Computed values

According to r²SCAN+D4, Bi₂TeSe₅ (Cmcm) has an energy of formation of -0.15 eV per atom. At the DD-r²SCANH with spin-orbit coupling level, SrS₂ (I4/mcm) shows a calculated band gap of 2.95 eV. Experiment gives SrS2 (C2/c) a band gap of 2.47 eV (nanostructure, diffuse reflectance). At the r²SCAN level, Ca₂ZrO₄ (P4₁22) shows a volume of 14.8 Å³ per atom. At the HSE level, BaCoO₂ (P3₁21) shows a highest vibration at Γ, without the longitudinal shift, in HSE06 of 632 cm⁻¹, a strength of the strongest infrared line in HSE06 of 792 km/mol per formula unit, a strength per volume of all the infrared lines in HSE06 of 37.62 km/mol per Å³, a share of the strongest infrared line in the strength of all, in HSE06 of 31 % and a frequency of the strongest infrared line in HSE06 of 501 cm⁻¹. At the HSE level, Al₄TiO₈ (C2/m) shows a lattice thermal conductivity along a at 300 K by the Boltzmann equation in HSE06 of 11.26 W/(m K), a lattice thermal conductivity along b at 300 K by the Boltzmann equation in HSE06 of 30.80 W/(m K), a lattice thermal conductivity along c at 300 K by the Boltzmann equation in HSE06 of 14.52 W/(m K), a free path beyond which half of the heat is carried at 300 K by the Boltzmann equation in HSE06 of 36.1 nm, a mean lattice thermal conductivity with one isotope of each element at 300 K by the Boltzmann equation in HSE06 of 19.26 W/(m K) and a share of the heat-carrying phonons' scattering that is by four-phonon collisions at 300 K by the Boltzmann equation in HSE06 of 4.9 %. According to a fit to the RPA's screening (on r²SCAN's bands), BaSrY₄O₈ (Pmc2₁) has an inverse range of the screening of 1.41 Å⁻¹. At the r²SCAN+U level, Al3CrO6 (R3) shows a volume of 8.8 Å³ per atom. At the r²SCAN level, BaGa2SiS6 (P1) shows a lattice thermal conductivity in its best direction at 300 K by the Boltzmann equation in r2SCAN of 1.18 W/(m K). At the r²SCAN level, an Y₂Hf₂O₇ pyrochlore(110) slab shows a surface energy of 1.25 J/m². According to r²SCAN, Zr3InH2 (P4/mmm) has a shear modulus of 64 GPa and a Young's modulus of 162 GPa. According to r²SCAN, Y₂AsO (R3̄m) has a width of the clear window above the lowest plasmon of 0.03 eV, a width of the hyperbolic range of photon energy of 0.00 eV, a chroma C* of 4, a lightness L* of 60.9, a redness a* of 4 and a yellowness b* of 0.0. At the G0W0@HSE06 with spin-orbit coupling level, In2SnS (I-42d) shows an inversion energy by G0W0 (negative if inverted) of 0.29 eV and a margin of the class by G0W0 of 0.29 eV.